Calculations on a neutral phosphorus vacancy (V_P) in a sheet of H₂P₂ZrO₆ (33-atom simulation cell) with GGA-PBE yield a net spin magnetisation per cell of 1 Bohr magnetons and a maximum site-projected spin moment of 0.409 Bohr magnetons.

With PET-OMAD-S (machine-learned potential), we obtain for a sheet of Ga8Te3SeS4 a mixing energy relative to isostructural Ga₂SeS and Ga₂TeS sheets of 3.308 meV per atom.

With GGA-PBEsol, we obtain for cadmium substituting for magnesium (Cd_Mg) (next to 1 S and 3 Se) in Mg₃SSeTe in P3m1 (1 out of 12) a lattice constant a of 4.244 Å, a lattice parameter c of 10.48 Å, an average distance from the dopant site to its 4 nearest neighbors of 2.617 Å and a lattice volume change on a per-atom basis of 0.630 %.

With HSE, we obtain for a (0001)-oriented film of magnesium titanate (roughly 9 Å in thickness, outermost Ti sites occupied by Ge) an EA of 3.23 eV.

Calculations on a wurtzite cadmium selenide(101̄0) slab in P6₃mc (15.2 Å thin film) with WC yield an EA of 4.79 eV. As measured, CdSe (P63mc) has an electron affinity of 4.87 eV (photoemission ionisation energy minus band gap).

With Stillinger-Weber (force field), we obtain for Cd₃HgZn₄Se₈ in R3m a bulk modulus B of 60 GPa.

With GGA-PBE, we obtain for zinc substituting for gallium (Zn_Ga) in gallium telluride in P3̄m1 (1 out of 18) an energy of substitution of 0.11 eV.

With GGA-PBE, we obtain for a TiVO₄(100) slab in I4̄m2 (5.7 Å thin film) a near-Fermi-level density of states (DOS, window half-width ≈ 0.2 eV) of 0.272 states/eV per atom, a near-E_F spin polarization of 76.46 % and a maximum site-projected spin moment of 0.637 Bohr magnetons.

Calculations on a CdZnSe₂(112̄0) slab in P3m1 (10.5 Å thin film) with GGA-PBE yield a specific surface energy of 0.21 J m⁻².

With r²SCAN, we obtain for a neutral selenium vacancy (V_Se) (site 3 of 3) in enargite-type copper selenophosphate (32-site supercell, all Δμ = 0 relative to the elemental phases) a formation energy E_f of 1.59 eV.

With mBJ, we obtain for cubic STO a computed largest spacing between adjacent energy levels near the Fermi level of 2.890 eV and a computed ε(lowest unoccupied) − ε(highest occupied) of 2.890 eV. When SrTiO3 (Pm-3m) is measured, the band gap is 3.2 eV (powder, photoelectrochemical photocurrent spectrum).

With GGA-PBEsol, we obtain for a monoclinic cobalt monogermanide(110) slab (10.6 Å thin film) a specific surface energy of 1.81 J m⁻².